(001) Mo₂Ti₂N₃ surface (I4/mmm, tetragonal) by DFT-r2SCAN -> E_surf 1.81 J m⁻²
CuNOF₄ (Cc, monoclinic) by HSEsol -> V/N 12.8 Å3/atom
layered CoLiO₂ (R3̄m, rhombohedral), temperature: 300 by r²SCAN+U+rVV10 -> maximum directional κL at 300 K from the r2SCAN+U phonon Boltzmann transport equation 46.51 W/m·K, average lattice thermal conductivity of the isotopically pure crystal at 300 K (BTE, r2SCAN+U) 34.84 W/m·K, r2SCAN+U BTE 4ph share of heat-carrying phonon scattering at T = 300 K 14.0 %, thermal-conductivity-weighted median phonon mean free path Λ50 at 300 K (Boltzmann transport, r2SCAN with Hubbard U) 31.5 nm, lattice thermal conductivity along the a axis at 300 K from the Boltzmann transport equation with r2SCAN+U 46.51 W/m·K, r2SCAN+U phonon thermal conductivity in the b direction at 300 K from the Boltzmann transport equation 46.51 W/m·K [experiment: thermal conductivity = 4 W/(m K) (polycrystal, 280 K, steady-state)]
LaYNb2O2N4 (Pmc21), (001) surface by DFT-r2SCAN -> E_surf 1.47 J m⁻²
CuAu-ordered Ga₀.₅Al₀.₅N (P4̄m2, tetragonal), temperature: 300, grain: 20, mass of: Al, mass: 69.7 by Boltzmann equation in the hybrid HSE06, with Al's mass set to 69.7 -> mean LTC at 300 K and 20 nm grain size from BTE calculations with the HSE06 hybrid functional after changing one element's atomic mass 23.04 W/m·K
Pt₃Mg₄H₅ (I4mm, tetragonal), spin-orbit: if heavy by Eliashberg theory (on r²SCAN's linear response, with PBEsol's spin-orbit correction) -> r2SCAN superconducting transition temperature from isotropic Eliashberg theory including any spin-orbit correction 0.0 K, anisotropic Eliashberg Tc (r2SCAN, with any spin-orbit correction) 0.0 K, electron-phonon coupling constant 0.25, ω_log 26.8 meV, electronic heat capacity coefficient calculated with r2SCAN, after any correction for spin-orbit interaction 5.11 mJ/(mol K²), product λ⟨ω²⟩ of EPC constant and mean square phonon frequency in r2SCAN, with any SOC correction 1274 meV²
Ga₂PtPd (P3̄m1, trigonal) by DFT-r2SCAN -> V/N 16.8 Å3/atom
VCu₂CsO₄ (I4̄2d, tetragonal) by r²SCAN+U -> volumetric mass density 4.04 g/cm3, E_compound − E_competing phases 103 meV/atom